δ-tungsten mononitride (space group No. 187); PBE; density of states within about 0.2 eV of the Fermi level: 0.530 states/eV per atom; mean Fermi velocity: 6.909 10⁵ m/s
Bi1 Ge1 Sc1 Te4 (space group No. 160), sheet, 1 layer; rev-vdW-DF2; hole mass (harmonic mean over directions): 0.410 m_e
hafnium platinum selenide (HfPtSe4) (space group No. 12), sheet, 2 layers; PBE+D3(BJ); mean distance to the nearest neighbour: 2.573 Å; height between the outermost atoms: 9.469 Å; mean spacing of the layers: 5.962 Å
tantalum tungsten silicide (Ta3WSi2) (space group No. 5), As substitutional on Si (AsSi) (next to 2 Si and 8 Ta), 12.5% As; RPBE; density of states within about 0.4 eV of the Fermi level: 0.636 states/eV per atom
C1 Ge4 Sn1 (space group No. 156), neutral Ge vacancy (VGe) (next to 4 Ge), 24-atom cell; optB86b-vdW; density of states within about 0.4 eV of the Fermi level: 0.320 states/eV per atom
intermetallic NbNiAl2 (1 0 0) surface (space group No. 119), 3.8 Å film; PBE; mean distance to the nearest neighbour: 2.538 Å; distance between the film's outermost nuclei: 2.749 Å; shortest distance between two atoms: 2.487 Å
rock-salt lutetium bismuthide (0 0 1) surface (space group No. 225), 15.3 Å film; optB86b-vdW (remark: doubtful: it includes the strain energy of another functional's geometry); surface energy: 0.67 J/m2
TaSiC2 (space group R3m); MACE-MPA-0 (machine-learned potential); bulk modulus: 166 GPa
FeSi-type ruthenium monosilicide; SevenNet-0 (machine-learned potential); formation energy: -0.68 eV/atom [measured: RuSi (phase not stated): formation enthalpy = -84.5 kJ/mol, or -0.438 eV/atom (298 K)]
intermetallic PtAgCuZn, (110) film, about 9 Å thick (on the ordered crystal's own axes), with Au for the outermost Ag; PBEsol; work function: 5.07 eV
Janus SnSSe (space group No. 156); SCAN; calculated band gap: 0.99 eV [measured: SnSSe (alloy, P-3m1): band gap = 1.59 eV (nanostructure, diffuse reflectance)]
zirconia, (001) film, about 14 Å thick, with S for the outermost O; vdW-DF-cx; ionization potential: 6.63 eV
ordered GaSe0.5S0.5 (space group No. 186), sheet, 3 layers; PET-OMat-S+D3(BJ) (machine-learned potential); cleavage energy: 0.31 J/m2
barium lanthanum niobium oxide (Ba2LaNbO6) (space group No. 12), (0 1 0)-oriented surface, 9.1 Å film; PBEsol; electron affinity: 2.90 eV
SiGe (space group Iba2), (100) surface, 6.8 Å film, hydrogen-capped; SevenNet-l3i5 (machine-learned potential); surface energy relative to the bulk and H2 molecules: 0.215 J/m²
lutetium chromite (1 0 0) surface (space group No. 62), 11.0 Å film; PET-OMat-S (machine-learned potential) (remark: not the ground state); surface energy: 1.59 J/m2
Ge1 Si5 (space group No. 12), neutral Si vacancy (VSi) (site 1 of 3), 36-atom cell; PBEsol; mean outward shift of the defect site's first shell of neighbours: -0.237 Å; largest shift of a host atom: 0.503 Å
2H-zinc selenide, Sb substitutional on Se (SbSe), under +0.75% of biaxial strain in the (0001) plane, 1 in 18; PBEsol (remark: doubtful: the moment doesn't fit the electron count, so bands are partly filled on this k-mesh); net spin moment of the cell: 0.727 μB; largest spin moment on one atom: 0.134 μB
K4NaCl5 (space group C2/m), (100) surface, 19.1 Å film; HSE06; ionization potential: 5.76 eV
ordered Mg0.5Cd0.5Se (space group No. 156); LDA; calculated smallest direct gap: 1.019 eV
intermetallic CoPtNiAl3 (space group No. 12), Ir substitutional on Pt (IrPt), 1 in 4; PBE; lattice constant a: 8.363 Å; lattice constant b: 5.907 Å; lattice constant c: 6.619 Å; mean distance from the doped site to its 14 nearest neighbours: 2.735 Å; change in volume per atom: -0.560 %
half-Heusler LuPtBi (space group F-43m); LDA (remark: doubtful); density of states within about 0.2 eV of the Fermi level: 0.057 states/eV per atom
LiCu3 (space group I4/mmm); PBE; density of states within about 0.4 eV of the Fermi level: 0.323 states/eV per atom
ordered Zr0.5Ti0.5O2 (0 0 1) surface (space group No. 4), 5.1 Å film; r2SCAN; calculated band gap: 3.00 eV [measured: bulk Zr0.5Ti0.5O2 (alloy, Pbcn): band gap = 3.65 eV (diffuse reflectance at room temperature)]